First-principles data

Formula & Symmetry & System & Theory & Result & observed \\
\hline
SrPbO3 & Imma & - & r²SCAN+rVV10 & formation energy -1.98 eV per atom & SrPbO3 (Pnma): formation enthalpy -949.4 kJ/mol, or -1.968 eV/atom (powder, 298.15 K, isoperibol solution calorimetry in 6M HCl) \\
TiNb5C4 & C2/m & (11-1) surface & r2SCAN meta-GGA & work function 3.34 eV & - \\
(112) D022-TiGa$_{3}$ surface & - & - & the study of adsorption in HSE06 (starting from r²SCAN's structures) & adsorption energy of H by HSE06 -0.28 eV & - \\
BaCa$_{2}$I$_{6}$ & P$\bar{3}$1m, #162 & - & r²SCAN+rVV10 & depth of the self-trapped hole's level 1.71 eV; hole self-trapping energy 0.538 eV & - \\